r2SCAN+rVV10 gives trigonal Cd3Cl12U2 [#147] (remark: the magnetic order is undecided) a largest site-resolved magnetic moment of 2.68 μB, a magnetization of 0.00 T and an energy of the lowest non-ferromagnetic order relative to the ferromagnetic state of 0.0 meV per magnetic atom. r2SCAN+U predicts that trigonal Co2GeMg4O8 [#156] has a calculated minimum direct band gap of 2.40 eV. r2SCAN+rVV10 predicts that hexagonal TlS (thallium monosulfide) [#194] has an atomic volume of 27.7 A^3/atom. Experimentally, TlS (I4/mcm) has a volume of 25.76 Å³/atom (diffraction). r²SCAN gives monoclinic BeCeIr [#12] an enthalpy of formation of -0.56 eV/atom. r2SCAN+rVV10 gives CoFe2O4 [Imma] a density of 5.46 g/cm^3 and an energy of cohesion of 5.33 eV/atom. In experiments on CoFe2O4 (spinel, Fd-3m), the density is 5.29 g/cm³ (X-ray density). r2SCAN+U gives ZnMnF4 [I41md] a density of 4.40 g/cm^3 and an energy relative to the most stable decomposition products of 6 meV per atom. HSE06 gives rhombohedral CsS2Y [#160] an enthalpy of formation of -2.02 eV/atom. r²SCAN gives monoclinic BiO4Rb3 [#13] an enthalpy of formation of -1.35 eV/atom. GGA-PBE predicts that cubic Cl6Cs2NaRh [#225] has a net spin moment of 0.00 Bohr magnetons per atom. r²SCAN predicts that VReIr [Pnma] has an atomic volume of 14.1 A^3/atom. r2SCAN+U gives tetragonal F5NiRb2 [#123] a net spin moment of 0.00 Bohr magnetons per atom. r²SCAN predicts that orthorhombic PdSiZr [#62] has a bulk modulus K of 172 GPa. r2SCAN+rVV10 gives hexagonal Ca4I6O [#186] a net spin moment of 0.00 Bohr magnetons per atom. r2SCAN+rVV10 gives cubic O6Os2Rb [#227] a largest site-resolved magnetic moment of 0.65 μB, a magnetization of 0.00 T, a modulus of the electron spin polarization P(EF) of 0.0 % and an energy of the lowest non-ferromagnetic order relative to the ferromagnetic state of -54 meV per magnetic atom. r²SCAN predicts that hexagonal BrEu2N [#194] has an atomic volume of 22.3 A^3/atom. r2SCAN+rVV10 gives trigonal O3RbTl5 [#157] a net spin moment of 0.00 Bohr magnetons per atom. a learned potential, Reuss's bound at 300 K, on a structure that the potential relaxed and DFT didn't predicts that triclinic CuO8ScW2 [#2] has a Reuss bulk modulus at 300 K from a machine-learning interatomic potential of 107.5 GPa. r²SCAN gives monoclinic LuTaO4 (lutetium tantalate) [#14] (non-spin-polarized) an enthalpy of formation of -3.47 eV/atom. r2SCANh gives chalcopyrite copper aluminum sulfide [#122] a calculated bandgap of 3.01 eV. Experiment gives it a band gap of 3.5 eV (optical absorption and thermoreflectance). r²SCAN gives tetragonal Mg2S4Sn [#82] an enthalpy of formation of -1.10 eV/atom. r²SCAN predicts that trigonal EuKP2Pt2 [#164] (remark: the magnetic order is undecided) has a largest site-resolved magnetic moment of 6.65 μB, a magnetization of 0.56 T, a modulus of the electron spin polarization P(EF) of 22 % and an energy of the lowest non-ferromagnetic order relative to the ferromagnetic state of 0.0 meV per magnetic atom. r2SCAN+U gives Mn2FeAsO6 [R3] an enthalpy of formation of -1.78 eV/atom. GGA-PBE predicts that Sc2Mo3Si [P63/mmc] has a net spin moment of 0.00 Bohr magnetons per atom. r2SCAN+U gives BaCo2F6 [Fm-3m] a largest site-resolved magnetic moment of 2.62 μB, a magnetization of 0.00 T and an energy of the lowest non-ferromagnetic order relative to the ferromagnetic state of -54 meV per magnetic atom.